At the DFT-LDA level, SrPd$_2$P$_2$ (#139) shows a mean density of states in a window of roughly ±0.2 eV centred on E$_F$ of 0.360 states/eV per atom.
According to PET-OMAD-S (machine-learned potential), B19 TiPt (#51) has a volume of 15.1 Å³ per atom. As measured, TiPt (Pm-3m) has a volume of 16.26 Å³/atom (diffraction).